Calculated properties

MnFeCo3Ni3 (P-4m2, No. 115), +1.2% biaxial strain parallel to (001) by MEAM (force field) => mean atomic volume 11.4 Å³ per atom
IrCo2Ni (P-6m2, No. 187) by DFT-PBEsol => density 13.11 g/cc, nearest-neighbor distance averaged over all atoms 2.474 Å, lattice parameter a 2.589 Å, unit cell dimension c 8.048 Å, average Ir-site bond length (12 nearest neighbors) 2.581 Å
Li2SiO3 (Cmc21, No. 36) by DFT-PBE (remark: doubtful: it includes the strain energy of another functional's geometry) => ΔE_f -2.54 eV per atom; vs measured: formation enthalpy -1649.5 kJ/mol (orthorhombic, 298.15 K)
RhCuAl4 (P4/mmm), at 2.5 GPa by DFT-PBEsol => density of states within about 0.2 eV of the Fermi energy 0.460 states/eV per atom
NiAs-type SnCu (P63/mmc, No. 194) by DFT-PBE => lowest q = 0 optical phonon frequency ν_opt (minus sign if imaginary) 105.4 1/cm
TaWS3Se, sheet, +2% uniaxial strain in its plane, at right angles to a shortest lattice vector, other dimensions held by DFT-PBE (remark: doubtful) => work function 5.65 eV
CuO (P4/nmm) by r²SCAN+rVV10 => density of states within about 0.4 eV of the Fermi energy 0.460 states/eV per atom
InGaS2, nanosheet by revPBE (remark: doubtful) => CBM depth below vacuum 4.24 eV
Mg3ZnSe4 (Pm-3m, No. 221) by DFT-PBEsol (remark: doubtful) => density of states within about 0.2 eV of the Fermi energy 0.061 states/eV per atom
TiSi2TaC4 (P3m1, No. 156) by PET-OMAD-S (machine-learned potential) (remark: without LO-TO splitting) => maximum zone-center phonon frequency (no LO-TO splitting) 771 1/cm
CdGeNAs (P3m1) by DFT-PBE => lowest q = 0 optical phonon frequency ν_opt (minus sign if imaginary) 71.44 1/cm
K6TaNbSe8 (R3, No. 146) by DFT-PBEsol => ΔE_f -1.07 eV per atom
Ag4Cu3In3 (Amm2, No. 38), under 20 GPa by DFT-PBEsol => density of states within about 0.2 eV of the Fermi energy 0.247 states/eV per atom
Li2NiTiS4 (P2/m), +1% uniaxial strain along [001] by PET-OMat-S (machine-learned potential) => elastic strain energy 0.330 meV per atom, applied uniaxial stress (σ > 0 for tension) 0.664 GPa
Hf3TaN4 (R-3m) by DFT (LDA) => density of states within about 0.2 eV of the Fermi energy 0.351 states/eV per atom
GeBi2STe3, nanosheet, +4.5% in-plane uniaxial strain perpendicular to the shortest lattice vector, other dimensions fixed by DFT (LDA) => elastic strain energy 10.50 meV per atom, uniaxial membrane stress (negative in compression) 3.627 N/m
defect chalcopyrite HgGa2S4 by HSE06@PBE => calculated minimum direct band gap 2.431 eV; vs measured: smallest direct gap 2.84 eV
Hf4ZrSe10 (P-3m1, No. 164), -1.2% biaxial strain parallel to (0001) by MACE-MPA-0+D3(BJ) (machine-learned potential) => mean atomic volume 23.5 Å³ per atom
La2NiAlO6 (P4/mmm, No. 123) by PET-OMat-S (machine-learned potential) => lowest q = 0 optical phonon frequency ν_opt (minus sign if imaginary) 73.95 1/cm
Gd2Ni3Ge5 (Ibam) by PBE+U => calculated band gap on the k-point mesh, which may exceed the true gap (0 if below 0.1 eV) 0.00 eV
Sc4AlN5 (R-3m), +1% biaxial strain in the (0001) plane by DFT-PBE => out-of-plane strain ε_⊥ for the (0001) orientation -0.393 %
Fe2Co5Cu3 (P3m1, No. 156) by DFT-PBEsol => density of states within about 0.2 eV of the Fermi energy 0.933 states/eV per atom, near-E_F spin polarization -34.99 %, largest atomic spin magnetic moment 2.198 μ_B
Ba2TiRuO6 (P4/mmm, No. 123) by PET-OMat-S (machine-learned potential) => mean atomic volume 13.2 Å³ per atom
AlBN2 (P3m1) by DFT-PBEsol => lattice parameter a 2.851 Å, unit cell dimension c 4.669 Å, density 3.324 g/cc, nearest-neighbor distance averaged over all atoms 1.641 Å, d_min(B–first shell) 1.518 Å, distance from B to its farthest first-shell neighbor 1.518 Å
Ta2O5 (Pbam, No. 55) by DFT-PBE (remark: doubtful: it includes the strain energy of another functional's geometry) => energy relative to the I4/mmm phase -54.63 meV per atom
CdHg3S3Te (Pmm2, No. 25) by PET-OMat-S (machine-learned potential) => lowest q = 0 optical phonon frequency ν_opt (minus sign if imaginary) -112.8 1/cm
Co2Si (P63/mmc, No. 194) by MACE-MPA-0 (machine-learned potential) => mean atomic volume 10.8 Å³ per atom; vs measured: Co2Si (Pnma): volume 10.89 Å³/atom (diffraction)
moissanite-6H (SiC), +4.5% biaxial strain parallel to (0001) by GFN1-xTB (tight binding) => CBM effective mass 0.63 m₀; vs measured: unstrained SiC (6H, P63mc): electron mass 0.61 m_e
cubic BaZrO3 (Pm-3m, No. 221), under biaxial strain of +3% in the (001) plane, other dimensions fixed by hybrid DFT (HSE06) => calculated minimum direct band gap 4.658 eV; vs measured: unstrained BaZrO3 (cubic perovskite, Pm-3m): smallest direct gap 4.86 eV (UV-visible transmittance)
Zr2Br3Cl5 (P1, No. 1), -1% biaxial strain parallel to (001) by PBE+D3(BJ) => lattice parameter a 6.246 Å, b-axis length 6.427 Å, unit cell dimension c 7.684 Å, density 3.403 g/cc, nearest-neighbor distance averaged over all atoms 2.441 Å, d_min(Zr–first shell) 2.328 Å
YScInN3 (Cmmm, No. 65) by PET-OMAD-S (machine-learned potential) => mean atomic volume 12.8 Å³ per atom
In2GaAlSb4 (Pmm2, No. 25), uniaxial strain ∥ [010]: -2% by MACE-MPA-0 (machine-learned potential) => mean atomic volume 32.5 Å³ per atom